{"formula": "AlNi4Y2Si3", "sg": "P-4m2", "xc": "r²SCAN", "unit cell dimension a [Å]": 3.948, "unit-cell parameter c [Å]": 9.599, "mass density [g/cm3]": 5.813, "mean nearest-neighbour distance [Å]": 2.453, "shortest Ni–neighbor distance in the first coordination shell [Å]": 2.285, "largest Ni–ligand distance in the first coordination shell [Å]": 2.364}
{"formula": "GaIn7Se4S4", "sg": "P3m1", "case": "+3% (0001) biaxial strain", "xc": "r2SCAN+D3(BJ)", "unit cell dimension a [Å]": 4.024, "unit-cell parameter c [Å]": 32.38, "mass density [g/cm3]": 4.818, "mean nearest-neighbour distance [Å]": 2.590, "shortest Ga–neighbor distance in the first coordination shell [Å]": 2.475, "largest Ga–ligand distance in the first coordination shell [Å]": 2.622}
{"formula": "ZnLaGeI", "sg": "R-3m", "case": "+2.4% (0001) biaxial strain", "xc": "HSE06+D3", "unit cell dimension a [Å]": 4.448, "unit-cell parameter c [Å]": 42.72, "mass density [g/cm3]": 5.497, "mean nearest-neighbour distance [Å]": 2.898, "shortest Zn–neighbor distance in the first coordination shell [Å]": 2.634, "largest Zn–ligand distance in the first coordination shell [Å]": 2.657}
{"formula": "C46H54Si2", "sg": "P-1", "case": "under 2 GPa", "xc": "rVV10", "unit cell dimension a [Å]": 7.638, "unit cell dimension b [Å]": 8.027, "unit-cell parameter c [Å]": 15.50, "mass density [g/cm3]": 1.316, "mean nearest-neighbour distance [Å]": 1.153, "shortest Si–neighbor distance in the first coordination shell [Å]": 1.826, "measured": "C46H54Si2 (P-1): a = 8.032, b = 8.431, c = 16.362 Å (single crystal, 123 K, single-crystal X-ray diffraction, on the paper's own axes)"}
{"formula": "NS2", "sg": "P42nm", "case": "at 8 GPa", "xc": "r2SCAN+D3(BJ)", "unit cell dimension a [Å]": 10.37, "unit-cell parameter c [Å]": 3.382, "mass density [g/cm3]": 2.853, "mean nearest-neighbour distance [Å]": 1.663, "shortest N–neighbor distance in the first coordination shell [Å]": 1.550, "largest N–ligand distance in the first coordination shell [Å]": 1.637, "measured": "NS2 (P42nm) at ambient pressure: a = 11.25, c = 3.836 Å (single crystal, 278 K, X-ray diffraction); NS2 (phase not stated) at ambient pressure: density 2.21 g/cm³"}
{"formula": "Hg2Sn4S3Te3", "sg": "Pm", "case": "under 4 GPa", "xc": "HSE06", "unit cell dimension a [Å]": 7.363, "unit cell dimension b [Å]": 4.270, "unit-cell parameter c [Å]": 10.73, "mass density [g/cm3]": 6.842, "mean nearest-neighbour distance [Å]": 2.669, "shortest Hg–neighbor distance in the first coordination shell [Å]": 2.459}
{"formula": "CoFe", "sg": "C2/m", "xc": "PBEsol", "unit cell dimension a [Å]": 8.829, "unit cell dimension b [Å]": 2.436, "unit-cell parameter c [Å]": 4.221, "mass density [g/cm3]": 9.546, "mean nearest-neighbour distance [Å]": 2.388, "lattice angle β of the conventional cell [degrees]": 118.4, "measured": "CoFe (wairauite, Pm-3m): density 8.23 g/cm³ (calculated from X-ray cell)"}
{"formula": "VW2Si6", "sg": "Immm", "case": "at 8 GPa", "xc": "r²SCAN", "unit cell dimension a [Å]": 3.149, "unit cell dimension b [Å]": 7.713, "unit-cell parameter c [Å]": 9.416, "mass density [g/cm3]": 8.525, "mean nearest-neighbour distance [Å]": 2.539, "shortest Si–neighbor distance in the first coordination shell [Å]": 2.520}
{"formula": "SnGe", "sg": "C2/m", "xc": "r²SCAN", "unit cell dimension a [Å]": 14.30, "unit cell dimension b [Å]": 4.334, "unit-cell parameter c [Å]": 7.517, "mass density [g/cm3]": 5.535, "mean nearest-neighbour distance [Å]": 2.562, "lattice angle β of the conventional cell [degrees]": 99.69}
{"formula": "hawleyite (CdS)", "xc": "HSE06", "unit cell dimension a [Å]": 5.886, "mass density [g/cm3]": 4.707, "mean nearest-neighbour distance [Å]": 2.549, "shortest S–neighbor distance in the first coordination shell [Å]": 2.549, "largest S–ligand distance in the first coordination shell [Å]": 2.549, "measured": "a = 5.818 Å, density 4.83 g/cm³ (cubic, 298 K)"}
{"formula": "TaW5Mo", "sg": "Fmm2", "xc": "r²SCAN", "unit cell dimension a [Å]": 3.179, "unit cell dimension b [Å]": 4.511, "unit-cell parameter c [Å]": 31.46, "mass density [g/cm3]": 17.61, "mean nearest-neighbour distance [Å]": 2.733}
{"formula": "B2 GaCo", "case": "under 10 GPa", "xc": "r²SCAN", "unit cell dimension a [Å]": 2.802, "mass density [g/cm3]": 9.710, "mean nearest-neighbour distance [Å]": 2.427, "shortest Ga–neighbor distance in the first coordination shell [Å]": 2.427, "largest Ga–ligand distance in the first coordination shell [Å]": 2.427, "change in cell volume [%]": -4.367, "measured": "GaCo (CsCl (B2) type, Pm-3m) at ambient pressure: a = 2.87 Å"}